Crystal & Symmetry & System & Theory & Remark & Result & measured \\
\hline
ordered CaHf$_{0.5}$Ti$_{0.5}$O$_3$ & I4/m, no. 87 & - & MN15-L & - & calculated VBM–CBM gap 3.9 eV & - \\
ordered Ga$_{0.125}$Al$_{0.875}$Sb$_{0.25}$As$_{0.75}$ & Pm, no. 6 & - & DD-r2SCANH & - & calculated smallest direct gap 1.557 eV & - \\
BBrO$_3$Sr$_2$ & P321, no. 150 & - & GGA-PBEsol & doubtful: the cell is unstable against strain in DFT & C11 40.17 GPa; C12 47.74 GPa; C13 7.60 GPa; C33 31.17 GPa; C44 -12.25 GPa & - \\
half-Heusler BiNiY & F-43m, no. 216 & +2% equibiaxial strain in (001), other strain components zero & r²SCAN & without LO-TO splitting & highest-frequency Γ mode without LO–TO splitting 172 cm^-1 & - \\
C10H24P2O4 & C2/m & -2% uniaxial strain along [001] & r2SCAN+D3(BJ) & - & calculated VBM–CBM gap 3.8 eV & - \\
Au$_6$InSr$_2$ & Fm-3m, no. 225 & - & PET-MAD-S 1.6 (machine-learned potential) & - & atomic volume 24 A^3/atom & - \\
face-centered cubic Ar & - & (111) in-plane biaxial strain of +0.8% & HSE06+D3 & - & calculated smallest direct gap 10.18 eV; energy difference ΔE with respect to the unstrained lattice -0.410 meV per atom; average of the two in-plane principal stresses (tension taken as positive) 0.036 GPa & unstrained Ar (Fm-3m): band gap = 14.16 eV (limit of the j=3/2 exciton series) \\
ilmenite CdO$_3$Sn & R-3, no. 148 & -1% axial strain in the [11-20] direction & DD-RSH-CAM & - & calculated VBM–CBM gap 4.1 eV & unstrained CdO3Sn (ilmenite, R-3): band gap = 3.07 eV \\
CoNiSc$_6$ & Pmmm, no. 47 & - & GGA-PBEsol & - & crystal density 4.134 g/cm3; mean NN distance 2.792 Å & - \\
C$_5$Nb$_2$Si$_3$ & I-4m2, no. 119 & (001) in-plane biaxial strain of -1.2% & TM & - & calculated VBM–CBM gap 0.0 eV & - \\
Co$_5$Ni$_3$Pt$_2$ & P3m1, no. 156 & pressurized to 5 GPa & GGA-PBEsol & - & total magnetic moment per atom 1.1 μB per atom & - \\
ThCr2Si2-type As$_2$BaRh$_2$ & - & +1% axial strain in the [001] direction & WC & - & DOS within ~0.2 eV of E$_F$ 0.660 states/eV per atom; energy difference ΔE with respect to the unstrained lattice 0.320 meV per atom; σ$_{uniaxial}$ (tensile > 0) 0.639 GPa & - \\
Br$_4$Cl$_2$CsLiTe & C2, no. 5 & - & HSE & - & shortest center-to-vertex distance in the Cs coordination polyhedron 3.464 Å; longest Cs–neighbour distance in the first coordination sphere 3.712 Å & - \\
ordered Hg$_{0.5}$Cd$_{0.5}$Te$_{0.5}$Se$_{0.5}$ & P4/mmm, no. 123 & - & GGA-PBEsol & - & atomic volume 25 A^3/atom & - \\
PtS$_8$Ti$_3$ & R-3m, no. 166 & pressurized to 4.5 GPa & HSE12s & - & calculated smallest direct gap 0.579 eV & - \\
CrTe$_6$Ti$_3$ & R-3, no. 148 & - & DFT-LDA & doubtful: the run may have ended in a false, metastable or unconverged electronic or spin state & total magnetic moment per atom 0.0 μB per atom & - \\